Q: What does r²SCAN give for tavorite-type FeSO₄F (C2/c) (remark: not the ground state)?
A: The largest spin moment on one atom is 3.997 μB.
Measurements on it find an ordered moment of 4.32 μB (for Fe, at 2 K, by neutron diffraction).

Task: estimate the PBEsol result for a neutral Bi vacancy in NaBiF6 (Fm-3m) (32-atom cell).
Answer: largest spin moment on one atom 0.753 μB

Task: estimate the r²SCAN result for a 2D sheet of InCr₂FeO₄Cl₄ (remark: not the ground state).
Answer: largest spin moment on one atom 3.899 μB

Q: What does r²SCAN give for a neutral Ti antisite on the Pt site in TiPtSi (F-43m) (supercell size: 24 atoms)?
A: The largest spin moment on one atom is 1.333 μB.

Task: estimate the PBEsol result for a (111) slab of awaruite (FeNi₃) (d_slab = 6.0 Å).
Answer: largest spin moment on one atom 2.908 μB

Q: What does PBE give for O-site N (site 2 of 5) in GeSiO₄ (C2) (with 12.5% nitrogen) (remark: doubtful)?
A: The largest spin moment on one atom is 0.279 μB.

Task: estimate the PBEsol result for Rb₂MoAgCl₆ (Fm-3m).
Answer: largest spin moment on one atom 2.386 μB

Q: What does PBEsol give for AgCrTiS₄ (Imma)?
A: The largest spin moment on one atom is 2.755 μB.